Simulation summary

| Crystal | Symmetry | System | Functional | Remark | Volume [Å³ per atom] | experiment |
|---|---|---|---|---|---|---|
| Al2TeSe4 | I4/m | +1% biaxial strain in the (001) plane | r2SCAN | - | 27.3 | - |
| Fr₂MoOI₅ | #107 | - | PBEsol+U | not the ground state | 41.3 | - |
| BaAg₂HfSe₂S₂ | #5 | - | PBEsol | - | 25.5 | - |
| tantalum palladium silicide (TaPd₃Si₂) | #123 | - | r²SCAN+D3(BJ)-ATM | - | 14.5 | - |
| HfSn2 | I4/mcm | - | PBEsol | - | 24.5 | - |
| SnGeSe₄ | #12 | - | r²SCAN+D3(BJ) | - | 24.6 | - |
| bismuth sulfide (BiS₂) | #15 | - | PBEsol | - | 24.4 | - |
| intermetallic NbAgCo₃Ni | #160 | - | CHGNet 0.3.0 (machine-learned potential) | - | 12.9 | - |
| lead telluride (PbTe) | #194 | - | LAK | - | 38.0 | PbTe (Fm-3m): volume = 33.36 Å³/atom (120 K, diffraction) |
| intermetallic WNi | #63 | - | PBEsol | - | 12.9 | - |
| francium barium fluoride (FrBaF₃) | #161 | - | PET-MAD-S 1.6 (machine-learned potential) | - | 25.9 | - |
| intermetallic Sr₂RhGa | #160 | - | SevenNet-l3i5 (machine-learned potential) | - | 34.2 | - |
| BaTaN2 | R-3m | - | HSE06 | - | 14.2 | - |
| indium aluminum nitride (InAl₆N₇) | #160 | uniaxial [0001] strain of -0.5% | PBEsol | - | 11.1 | - |
| scandium indium nitride (ScInN₂) | #12 | - | PET-OMat-S (machine-learned potential) | - | 12.3 | - |
| Ba2HgO2Br2 | C2/m | +2.4% uniaxial strain along [001] | PBEsol | - | 25.9 | - |
| intermetallic Ta₁₀MoW | #12 | under biaxial strain of -0.75% in the (001) plane | PBEsol | - | 17.1 | - |
| intermetallic Ti₆HfAl | #187 | - | MS-PBEl | - | 17.8 | - |
| Cd₄As₅P₃ | #3 | - | AM05 | - | 23.5 | - |
| W3Al4 | I4/mmm | - | PBEsol | - | 15.2 | - |
| CaHfPt2Sn | I-4m2 | - | PBEsol | - | 21.5 | - |
| Sr3OSe2 | P-3m1 | - | SevenNet-l3i5 (machine-learned potential) | - | 26.2 | - |
| RbLiAg2Te2 | P-3m1 | - | vdW-DF3-opt2 | - | 27.4 | - |
| hafnium tantalum nitride (Hf₃TaN₄) | #25 | uniaxial [100] strain of +1.5% | r2SCAN | - | 11.4 | - |
| lead cadmium tin selenide (PbCdSn₂Se₄) | #12 | - | PBEsol | - | 25.9 | - |
| AgGaGeO₄ | #82 | - | PET-OMAD-S (machine-learned potential) | - | 14.6 | - |
| intermetallic CaAu₂Al | #194 | - | PET-OMat-S (machine-learned potential) | - | 21.2 | - |
| zinc-blende AlAs | - | under biaxial strain of -0.75% in the (110) plane | LDA | - | 22.3 | unstrained AlAs (F-43m): volume = 22.67 Å³/atom (diffraction) |
| Pb₂SnSTeSe | #5 | - | HSE06 | - | 29.8 | - |
| Pb₂CoZnO₂Se₂ | #156 | - | SevenNet-0 (machine-learned potential) | not the ground state | 21.1 | - |
| LuTaO4 | P2/c | +1.6% uniaxial strain along [010] | HSE06 | - | 12.5 | unstrained LuTaO4 (P2/c): volume = 11.92 Å³/atom (diffraction) |
| sodium lanthanum indium chloride (NaLaIn₂Cl₆) | #146 | - | optB88-vdW | - | 30.1 | - |